- GaBAs2 (P-4m2), (001)-plane biaxial strain: -2.4%: MS2 atomic volume 17.4 Å^3/atom
- NbN (I4_1md): PBEsol B0 339 GPa [experiment: NbN (hexagonal epsilon, P63/mmc): bulk modulus = 373 GPa (ceramic, 300 K, ultrasonic measurements)]
- AlMo3 (P4/mmm): PBEsol (remark: without LO-TO splitting) ω_max(Γ) 347 cm-1
- ringwoodite (Mg2SiO4): LAK effective mass of electrons 0.40 m₀
- Ruddlesden-Popper TiSr2O4 (I4/mmm), (001) in-plane biaxial strain of -3%, no out-of-plane cell relaxation: PBEsol (remark: doubtful) effective mass of electrons 0.54 m₀
- CsSbF6 (R-3): PBEsol stiffness matrix element C33 26.91 GPa, stiffness matrix element C44 3.52 GPa, Poisson's ratio from the Hill-averaged bulk and shear moduli 0.260, longitudinal sound velocity vl (polycrystalline) 2.191 km s⁻¹, aggregate shear-wave velocity VS 1.249 km s⁻¹, Debye temperature from elastic constants 156.8 K
- InGaN2 (R-3m): WC atomic volume 11.3 Å^3/atom
- AlIrAgTi (F-43m): PBEsol formation energy -0.51 eV per atom
- rock-salt NaCl (Fm-3m), at 2 GPa: GW (G0W0@PBEsol) calculated Eg 8.27 eV [experiment: NaCl (NaCl structure, Fm-3m) at ambient pressure: band gap = 8.5 eV (approximate value)]
- Zn2MgS2Te (P3m1): r2SCAN (remark: doubtful: it includes the strain energy of another functional's geometry) formation energy -1.02 eV per atom
- TiSi2C3 (P3m1): HSE06 calculated Eg 2.07 eV
- rock-salt NaF (Fm-3m): LDA atomic volume 11.6 Å^3/atom [experiment: volume = 12.49 Å³/atom (341 K, diffraction)]